Calculated properties

Within HSE06 hybrid DFT, the Au3Ag4In2 (100) surface in C2/m (8.8 Å slab) is found to have a work function of 4.14 eV.
A neutral missing titanium atom (VTi) in HfTiAsP in P63mc (32-atom supercell, elemental reference states) was studied in optB88-vdW (remark: doubtful: it includes the strain energy of another functional's geometry), where its formation energy equals 2.95 eV.
HfTa2Co4Ge2Si2 in Immm was studied in r²SCAN+rVV10, where its density of states within about 0.4 eV of the Fermi level equals 0.487 states/eV per atom.
Substitutional rubidium on the barium site (RbBa) (12-fold site) in Ba2CaAu in R3m (25% Rb doping) was studied in MS-PBEl, where its density of states within about 0.4 eV of the Fermi level equals 0.926 states/eV per atom.
Within rev-vdW-DF2, the (110) surface of La2IrPd in Fm-3m (5.0 Å film) (remark: doubtful: it includes the strain energy of another functional's geometry) is found to have a surface energy of 0.89 J/m2.
The (110) surface of TiTa4W5 in P4/mmm (9.0 Å film) was studied in PET-MAD-S 1.6 (machine-learned potential), where its surface energy equals 2.98 J/m2.
Within MACE-MPA-0 (machine-learned potential), substitutional niobium on the zirconium site (NbZr) in Y3Zr2N4 in P-3m1 (1 out of 8) is found to have a substitution energy of 1.52 eV.
Within r²SCAN+D3(BJ), substitutional gadolinium on the yttrium site (GdY) in YSnSe2O in Cmme (1 out of 6) (remark: doubtful: it includes the strain energy of another functional's geometry) is found to have a substitution energy of 0.23 eV.
A neutral K vacancy in CsKNiC4N4 in C2/c (44-atom cell) was studied in TM, where its theoretical widest gap near the Fermi level equals 3.298 eV and its theoretical gap between filled and empty levels equals 0.000 eV.
The (110) surface of Ta3Mn in P4/mmm (6.6 Å film) was studied in MACE-MPA-0 (machine-learned potential), where its surface energy equals 2.41 J/m2.
Within r2SCAN meta-GGA, the (11-20) surface of InTeS2 in R-3m (3.8 Å film) is found to have a mean distance to the nearest neighbour of 2.538 Å, a distance between the film's outermost nuclei of 2.324 Å and a shortest distance between two atoms of 2.477 Å.
Within DFT (PBEsol), the Li2TlCl3 (010) surface in Immm (10.2 Å slab) is found to have an electron affinity of 2.62 eV.
Neutral carbon at an interstitial site (C_i) in Pt6AuIn in P4/mmm (32-atom supercell, elemental reference states) was studied in DFT (PBEsol) (remark: doubtful), where its formation energy equals 1.50 eV.
Within BEEF-vdW, Se substituting for S (site 3 of 3) in Sc6GeS5 in C2/m (1 in 20) is found to have a density of states within about 0.4 eV of the Fermi level of 0.481 states/eV per atom.
the NiCu2Sn4 (010) surface in C2/m (4.1 Å slab) was studied in HSE06 hybrid DFT, where its work function equals 4.58 eV.
Within PBEsol+DMFT, the Ti3Se4 (110) surface in C2/m (6.7 Å slab) is found to have a largest lasting moment of a d shell in the paramagnet of 0.494 μB and a largest instantaneous moment of a d shell of 1.627 μB.
Within HSE06 hybrid DFT, LaInSe2 in Pmc21 is found to have a lattice constant a of 4.390 Å, a lattice constant b of 6.011 Å, a lattice constant c of 8.043 Å, a density of 6.443 g/cm³, a mean distance to the nearest neighbour of 2.816 Å and a mean distance from In to its nearest neighbour of 2.658 Å.
Co3Pd2Ni3 in P3m1 was studied in EAM (force field), where its bulk modulus equals 159 GPa.
Within optB88-vdW, SrTl3 in Pm-3m is found to have a density of states within about 0.2 eV of the Fermi level of 0.634 states/eV per atom and a mean Fermi velocity of 8.160 10⁵ m/s.
Within optB86b-vdW, the PdNi2Al3 (101) surface in P4/mmm (13.8 Å slab) is found to have a work function of 4.55 eV.
Within PET-OMAD-S (machine-learned potential), a neutral Ca-on-Pt antisite in CaPt4P2 in P42/mnm (28-atom cell, from the pure elements) is found to have a formation energy of -0.40 eV.
The (010) surface of LuO2 in C2/m (3.6 Å film) was studied in r2SCAN meta-GGA, where its surface energy equals 1.43 J/m2.
ZnTeMoO6 in P21212 was studied in r²SCAN+D3(BJ), where its lattice constant a equals 5.019 Å, its lattice constant b equals 5.246 Å and its lattice constant c equals 8.836 Å. Measurements on ZnTeMoO6 (P21212) find a = 5.044, b = 5.264, c = 8.919 Å (293 K, diffraction, on the paper's own axes).
Within r2SCAN meta-GGA, ZrTiI5Br in Cm (remark: doubtful: the k-mesh, or the interpolation on it, may be too coarse) is found to have a net magnetic moment of 0.10 μB/atom.